[r2SCAN+rVV10] β′-arsenic telluride: bulk modulus = 25 GPa [measured: As2Te3 (C2/m): bulk modulus = 24 GPa (powder, high-pressure X-ray diffraction)]
[r2SCAN] Ni₂Sc₂O₇ (Fd3̄m): bulk modulus = 233 GPa
[r2SCAN+rVV10] CsZr2AlSiTe2 (I-4m2): bulk modulus = 61 GPa
[r2SCAN] Ba₆MgNi₂W₃O₁₈ (I4/mmm): bulk modulus = 142 GPa
[r2SCAN] Ti₂V₂SnC₃ (P6₃/mmc): bulk modulus = 173 GPa
[r2SCAN+rVV10] BaTa₂₄Re₁₀Ge₄ (P4/mmm): bulk modulus = 177 GPa
[r2SCAN] molybdenum trioxide (Pc): bulk modulus = 101 GPa
[r2SCAN] CoIr2 (P-3m1): bulk modulus = 313 GPa